Computed values

NbW2 (Fd-3m) was studied in PBEsol, where its V/N equals 17 A^3/atom.

Within PBEsol, trigonal Ga<sub>2</sub>Al<sub>4</sub>N<sub>3</sub>P<sub>3</sub> (P3m1, no. 156) is found to have a V/N of 15 A^3/atom.

tetragonal ScAu<sub>4</sub>As<sub>2</sub> (P4<sub>2</sub>/mnm, no. 136) (in the ScCu<sub>4</sub>As<sub>2</sub> lattice) was studied in r2SCAN, where its calculated E<sub>g</sub> equals 0.0 eV.

B4NP2Sb (P3m1) was studied in LDA, where its calculated E<sub>g</sub> equals 0.0 eV.

Au3InSb2 (Cmcm) (-1% uniaxial strain along [100]) was studied in WC, where its electronic density of states near the Fermi level (within about 0.4 eV) equals 0.378 states/eV per atom.

Within HSE06, inverse Heusler Fe2CoSi (F-43m) (+3% biaxial strain in the (001) plane, other dimensions held) is found to have a calculated E<sub>g</sub> of 0.0 eV.

monoclinic W<sub>2</sub>AlInS<sub>8</sub> (C2/m, no. 12) (C2/m configuration, 100% heteroatomic pairs) was studied in r2SCAN, where its V/N equals 20 A^3/atom.

Within r2SCAN, C6H28N6S6Si2 (P-1) is found to have a static relative permittivity of 6.

Within HSE06+BSE, tetragonal carbon disulphide (P4<sub>2</sub>/mnm, no. 136) is found to have a lowest direct exciton binding energy of 2.677 eV and a lowest bright exciton energy of 3.288 eV.

Ti2Co3Ga (R-3m) was studied in SevenNet-l3i5 (machine-learned potential), where its elastic modulus C<sub>44</sub> equals 44.67 GPa, its ν<sub>H</sub> equals 0.348, its longitudinal sound velocity v<sub>l</sub> (polycrystalline) equals 5.897 km/s, its polycrystalline transverse sound velocity equals 2.845 km/s and its elastic-constant Debye temperature T<sub>D</sub> equals 406.1 K.

KAgZnO2 (C2/m) was studied in r2SCAN, where its calculated minimum direct band gap equals 0.306 eV.

CoNiAs (P4/nmm) was studied in PBEsol, where its formation energy from the elements equals -0.3 eV atom⁻¹.

Within PBEsol+DMFT, tetragonal CsRbMnCl<sub>4</sub>Br<sub>2</sub> (I-4m2, no. 119) (in the CsKMnCl<sub>4</sub>Br<sub>2</sub> lattice) is found to have a long-time d-shell moment in the paramagnet (maximum over sites) of 3.299 Bohr magnetons and a largest instantaneous d-shell magnetic moment of 3.506 Bohr magnetons.

monoclinic Na<sub>2</sub>CdCl<sub>4</sub> (C2/m, no. 12) was studied in r2SCAN, where its formation energy from the elements equals -1.7 eV atom⁻¹.

Within MACE-MPA-0 (machine-learned potential), MgCdSi2As4 (I-4) is found to have a formation energy from the elements of -0.2 eV atom⁻¹.

NaBiS2 (I41/amd) was studied in PBEsol, where its calculated E<sub>g</sub> equals 0.8 eV. As measured, NaBiS2 (alloy, Fm-3m) has a band gap of 1.4 eV (nanostructure, optical absorption).

monoclinic Ti<sub>6</sub>C<sub>3</sub>S<sub>2</sub> (C2/m, no. 12) (biaxially strained by +2% in the (100) plane) was studied in LDA, where its electronic density of states near the Fermi level (within about 0.4 eV) equals 0.548 states/eV per atom.

SrCaSn4O10 (P1) was studied in MACE-MPA-0 (machine-learned potential), where its lowest optical-branch frequency at the BZ center (negative for an imaginary mode) equals 42.15 cm⁻¹.

rhombohedral V<sub>2</sub>WMo<sub>2</sub> (R-3m, no. 166) was studied in PET-OMat-S (machine-learned potential), where its formation energy from the elements equals -0.1 eV atom⁻¹.

Within PBEsol, tetragonal LaPtGa<sub>3</sub> (I4mm, no. 107) is found to have a calculated E<sub>g</sub> of 0.0 eV.

monoclinic LaRuSnSi (P2<sub>1</sub>/m, no. 11) (in the LaRuGeSi lattice) was studied in r2SCAN, where its electronic density of states near the Fermi level (within about 0.2 eV) equals 0.353 states/eV per atom, its G<sub>H</sub> equals 67.94 GPa, its E<sub>VRH</sub> equals 179.2 GPa, its ν<sub>H</sub> equals 0.319, its longitudinal sound velocity v<sub>l</sub> (polycrystalline) equals 5.596 km/s and its polycrystalline transverse sound velocity equals 2.888 km/s.

TaCo6Al5 (Cmmm) was studied in r2SCAN, where its electronic density of states near the Fermi level (within about 0.4 eV) equals 0.393 states/eV per atom, its electron spin polarization in an energy window around E<sub>F</sub> equals 46.11 % and its largest single-site spin moment (m<sub>max</sub>) equals 0.623 Bohr magnetons.

orthorhombic Pd<sub>3</sub>Au<sub>3</sub>In<sub>2</sub> (Pmmm, no. 47) (uniaxially strained by -1% along [001]) was studied in r2SCAN, where its V/N equals 17 A^3/atom.

Within LDA, rhombohedral LiSc<sub>2</sub>BiO<sub>6</sub> (R3, no. 146) (R3 configuration, 12% heteroatomic pairs) (remark: doubtful: it includes the strain energy of another functional's geometry) is found to have a formation energy from the elements of -2.6 eV atom⁻¹.